[r2SCAN meta-GGA] Zr3Ga5 (Cmcm, no. 63): average DOS within approximately ±0.4 eV of the Fermi level = 0.358 states/eV per atom
[r2SCAN+SOC] V5Mo7 (C2/m, no. 12), (100) surface plane, slab thickness = 6.5 Å: vacuum work function = 4.74 eV
[HSE12s] Sn2GeSi (P21/m, no. 11), (001) surface plane, 7.0 Å slab, dangling bonds saturated with H: E_vac − E_CBM = 3.67 eV
[optPBE-vdW] Ba2In2O5 (Ima2): calculated widest band gap in the vicinity of the Fermi level = 0.991 eV, calculated E_gap (HOMO-LUMO) = 0.991 eV [experimental value: optical gap 2.94 eV (at an unstated temperature, by diffuse reflectance spectroscopy, on a polycrystal)]
[GGA-PBEsol] Hf5C3Sn2 (C2/m, no. 12), neutral Sn vacancy (V_Sn), 30-atom host supercell: average DOS within approximately ±0.4 eV of the Fermi level = 0.356 states/eV per atom
[r2SCAN meta-GGA] YSc4InN6 (Pm), C substituting for N (next to 1 In, 3 Sc and 2 Y), 1 in 12 (remark: doubtful: the moment doesn't fit the electron count, so bands are partly filled on this k-mesh): net spin magnetic moment per cell = 0.650 μ_B, highest spin moment of any atom = 0.273 μ_B
[DFT-LDA] CaLaN4 (C2), neutral La vacancy, 24-atom cell: average DOS within approximately ±0.4 eV of the Fermi level = 0.421 states/eV per atom
[WC] ScClI2 (C2/m, no. 12), S on the I site (S_I), x_S = 25%: calculated widest band gap in the vicinity of the Fermi level = 1.478 eV, calculated E_gap (HOMO-LUMO) = 0.000 eV
[vdW-DF-cx] Zr2ZnN (R-3m, no. 166), (11-20) surface plane, slab thickness = 6.5 Å: calculated VBM–CBM gap = 0.00 eV
[HISS] La2Ru2Ir2As3P (C2): average DOS within approximately ±0.4 eV of the Fermi level = 0.309 states/eV per atom
[GGA-PBEsol] Sr2GeO4 (strontium orthogermanate) (P21/c, no. 14), Fe on the Ge site (Fe_Ge), 1-in-4 replacement (remark: doubtful): calculated widest band gap in the vicinity of the Fermi level = 0.599 eV
[BEEF-vdW] LaScPt2Ge2 (P-3m1), (10-10) surface, 15.1 Å film: average DOS within approximately ±0.2 eV of the Fermi level = 0.568 states/eV per atom